Calculated properties

Cd2Sb2AsCl (C2/c) was studied in r2SCAN+rVV10, where its formation energy from the elements equals -0.39 eV per atom.
S2Sc2Se (Fddd) was studied in HSE06, where its formation energy from the elements equals -2.08 eV per atom.
CdIn5Y6 (Immm) was studied in r²SCAN, where its formation energy from the elements equals -0.58 eV per atom.
Within r²SCAN, MnP-type WP (Pnma) is found to have a formation energy from the elements of -0.39 eV per atom.
Within r²SCAN, C3O2Zr8 (R-3m) is found to have a formation energy from the elements of -1.42 eV per atom.
Within r²SCAN, C3CrSc2 (Pbam) is found to have a formation energy from the elements of -0.48 eV per atom.
Within HSE06, Ho2Se2Te (Immm) is found to have a formation energy from the elements of -1.96 eV per atom.
Within r²SCAN, LiS4Ti2 (C2/m) is found to have a formation energy from the elements of -1.60 eV per atom.
Within HSE06, Ba3WO6 (Fm-3m) is found to have a formation energy from the elements of -2.63 eV per atom.
anhydrite III (calcium sulfate) (P6_222) was studied in r²SCAN, where its formation energy from the elements equals -2.38 eV per atom. Measurements on it find a formation enthalpy of -339.58 kcal/mol (β, soluble).
SSbSm (P4/nmm) was studied in r²SCAN, where its formation energy from the elements equals -1.68 eV per atom.
Within r²SCAN, Rb2Na2TiO4 (I-42m) is found to have a formation energy from the elements of -2.23 eV per atom.
Within r2SCAN+U, In2O7V2 (I4_1md) is found to have a formation energy from the elements of -2.16 eV per atom.
PdSrTl2 (Cmcm) was studied in r²SCAN, where its formation energy from the elements equals -0.49 eV per atom.
Within r²SCAN, AlY (Cmcm) is found to have a formation energy from the elements of -0.47 eV per atom.
1T-rhodium ditelluride (P-3m1) was studied in vdW-DF-cx, where its formation energy from the elements equals -0.38 eV per atom.
Within r2SCAN+rVV10, RhSr4 (Cmce) is found to have a formation energy from the elements of -0.14 eV per atom.
Ga3Li3Pd2 (R3m) was studied in r²SCAN, where its formation energy from the elements equals -0.56 eV per atom.
Ag2S4SiZn (I-4) was studied in r2SCAN+rVV10, where its formation energy from the elements equals -0.60 eV per atom.
α-yttrium trialuminide was studied in r²SCAN, where its formation energy from the elements equals -0.47 eV per atom. Measurements on YAl3 (P63/mmc) find a formation enthalpy of -185.6 kJ/mol (Calvet calorimetry).
Within r2SCAN+rVV10, Ba2IrSr (Cmcm) is found to have a formation energy from the elements of -0.14 eV per atom.
antifluorite potassium sulfide was studied in r²SCAN, where its formation energy from the elements equals -1.27 eV per atom. Experimentally, it has a formation enthalpy of -380.6 kJ/mol (powder, 298.15 K, National Bureau of Standards selected value from evaluated thermochemical measurements).
InGa2N3 (Cmc21) was studied in HSE06, where its formation energy from the elements equals -0.34 eV per atom.
Within r²SCAN, strontium lutetium oxide (Cmcm) is found to have a formation energy from the elements of -3.60 eV per atom.